DFT results

Formula, Space group, Case, Method, Remark, Volume [A^3/atom], experiment
Ta3C2Si, P63/mmc, -, DFT-PBEsol, -, 13, -
Fe₃Ni₂, Immm, -, DFT-r2SCAN, doubtful: it relaxed to a cell whose proportions differ from the given one's by over 8%, 11, -
In₂Ba₃As₃P, C2, -, DFT-HSE06, -, 32, -
Na2Ga2S2TeSe, Pm, -, DFT-r2SCAN, -, 28, -
Ru₃NbB, Pm3̄m, -, SevenNet-l3i5 (machine-learned potential), -, 13, -
ZnTe (zinc telluride), -, +1.6% axial strain in the [111] direction, DFT-PBEsol, -, 28, unstrained ZnTe (F-43m): volume = 28.22 Å³/atom (diffraction)
Zn₄BeMgTe₆, P3m1, -, DFT-PBEsol, -, 28, -
CsSbSTe, R3m, -, SevenNet-l3i5 (machine-learned potential), -, 35, -
zinc-blende ZnS, F-43m, -2% biaxial strain in the (111) plane, DFT-PBEsol, -, 19, unstrained ZnS (F-43m): volume = 19.84 Å³/atom (diffraction)
Ag₃BaSi, R3m, -, DFT-r2SCAN, -, 24, -
Bi3S3O2, I4/mmm, +1.6% biaxial strain in the (001) plane, rVV10, -, 22, unstrained Bi3S3O2 (I4/mmm): volume = 20.31 Å³/atom (diffraction)
KCuS, P-6m2, -, SG4, -, 21, -
MgSnO₃ (magnesium metastannate), Pm3̄m, -, rigid-ion Morse (force field), -, 13, -
ZnPdSr, P6̄m2, -, HSEsol, -, 24, -
Sr2CoAuP, P4/mmm, -, DFT-HSE06, -, 27, -
epsilon-titanium monoxide, -, -, r²SCAN-L, -, 10, TiO (Fm-3m): volume = 9.11 Å³/atom (diffraction)
TiSiO₄ (titanium orthosilicate), Cmmm, under 5 GPa, DFT-r2SCAN, -, 9, -
GeSi₁₀C, P3m1, +0.75% (112̄0) biaxial strain, DFT-PBEsol, -, 19, -
ordered Mg₀.₇₅Zn₀.₂₅Te, P4̄3m, +4.5% (111) biaxial strain, PET-OMAD-S (machine-learned potential), -, 34, -
CuPtLa₂, Amm2, -3.6% (100) biaxial strain, MACE-MPA-0 (machine-learned potential), -, 25, -
NiTa₃, Pm3̄n, -, DFT-r2SCAN, -, 16, -
CaTiO₃ (calcium titanate), R3̄, -, r²SCAN+rVV10, -, 12, CaTiO3 (Pnma): volume = 11.18 Å³/atom (diffraction)
Y₄Te₃SeF₄, Cm, -, DFT-PBEsol, -, 23, -
SnP₃ (tin triphosphide), Pmm2, -, DFT-HSE06, -, 19, SnP3 (R-3m): volume = 20.65 Å³/atom (diffraction)
Zr2GeC, R3m, -, MACE-MPA-0 (machine-learned potential), -, 17, -
HfTi3Si2C6, P3m1, -, DFT-PBEsol, -, 12, -
TaW2MoAs4, Amm2, -, PET-MAD-S 1.6 (machine-learned potential), -, 16, -
RuCuCaGe₂, I4̄m2, -, DFT-r2SCAN, -, 18, -
AlInScN₃, P3m1, -0.75% axial strain in the [11̄00] direction, DFT (LDA), -, 10, -
KF₂, R3̄m, -, PET-OMat-S (machine-learned potential), -, 22, -
Al₂Rh, Cmcm, -, PET-OMat-S (machine-learned potential), -, 14, -
SrP, P6̄m2, -, DFT-r2SCAN, -, 29, SrP (P-62m): volume = 28.14 Å³/atom (diffraction)